Calculated properties

We ran MS2 on the (11-20) surface of calcium cadmium arsenide (CaCd2As2) [P-3m1] (6.7 Å film) and found that its ionisation energy is 4.49 eV.
When the (010) surface of thallium tantalum sulfide (TlTaS3) [Pnma] (3.5 Å film) is calculated with PBEsol, the ionisation energy is 6.37 eV.
When the (11-20) surface of RbSrCO3F [P-6m2] (10.5 Å film) is calculated with r2SCAN, the ionisation energy is 5.53 eV.
Measurements on GeSe (orthorhombic layered, Pnma) find an ionisation energy of 5.48 eV (XPS). We ran PBEsol on a sheet of orthorhombic germanium selenide (2 layers) and found that its ionisation energy is 4.57 eV.
We ran HSE06 on a sheet of InBiPBr (under +2% of biaxial strain in its plane) (remark: doubtful) and found that its ionisation energy is 4.81 eV.
As measured, SiO2 (amorphous) has an ionisation energy of 9.4 eV. When the (100) surface of alpha-cristobalite SiO2 [P41212] (7.6 Å film) is calculated with HSE06, the ionisation energy is 9.37 eV.
When the (100) surface of magnesium cobalt oxide (MgCoO2) [Pmn21] (9.8 Å film) is calculated with PBE0 (remark: not the ground state), the ionisation energy is 6.09 eV.
When the (11-20) surface of In2NP [P3m1] (5.8 Å film) is calculated with HSE03, the ionisation energy is 5.58 eV.
When the (11-20) surface of CdHgSSe [R3m] (8.5 Å film) is calculated with PBE, the ionisation energy is 5.60 eV.
We ran PW91 on the (100) surface of ordered NaCl0.6I0.4 [C2/m] (12.3 Å film) and found that its ionisation energy is 6.64 eV.
When the (001) surface of sodium magnesium arsenide (NaMgAs) [P4/nmm] (14.2 Å film) is calculated with LAK, the ionisation energy is 3.19 eV.
When the (010) surface of mercury phosphide (HgP4) [P21/c] (13.0 Å film) is calculated with r2SCAN, the ionisation energy is 5.07 eV.
When a sheet of MgCd2Cl6 [P-31m] (1 layer) is calculated with revPBE+D3(BJ), the ionisation energy is 8.01 eV.
When the (11-20) surface of ordered In0.5Ga0.5Bi [P3m1] (7.0 Å film) is calculated with PBE+D3, the ionisation energy is 4.48 eV.
When a sheet of BN (boron nitride) [P-6m2] (2 layers) is calculated with LDA (remark: doubtful), the ionisation energy is 6.14 eV.
When the (0001) surface of phenacite-type germanium nitride (4.7 Å film) is calculated with PBE, the ionisation energy is 6.11 eV.
We ran LDA on the (11-20) surface of NaLaO2 (sodium lanthanum oxide) [R-3m] (5.4 Å film) and found that its ionisation energy is 3.61 eV.
We ran r2SCAN on the (11-20) surface of NaBiS2 (sodium bismuth sulfide) [R-3m] (8.0 Å film) and found that its ionisation energy is 4.94 eV.
We ran PBEsol on the (0001) surface of ilmenite-type nickel titanate (9.0 Å film) and found that its ionisation energy is 7.00 eV.
When the (010) surface of PdSeS [P21/c] (8.6 Å film) is calculated with PBEsol, the ionisation energy is 4.84 eV.
We ran WC on the (110) surface of beta-silicon carbide (6.2 Å film, hydrogen-capped) and found that its ionisation energy is 5.18 eV.
When the (100) surface of Ca2SnO4 (calcium orthostannate) [Pbam] (8.6 Å film) is calculated with r2SCAN, the ionisation energy is 5.86 eV.
When the (0001) surface of corundum-type gallium oxide (6.7 Å film) is calculated with PBE, the ionisation energy is 7.34 eV.
When the (11-20) surface of InAlNSb [R3m] (7.7 Å film) is calculated with LDA, the ionisation energy is 4.71 eV.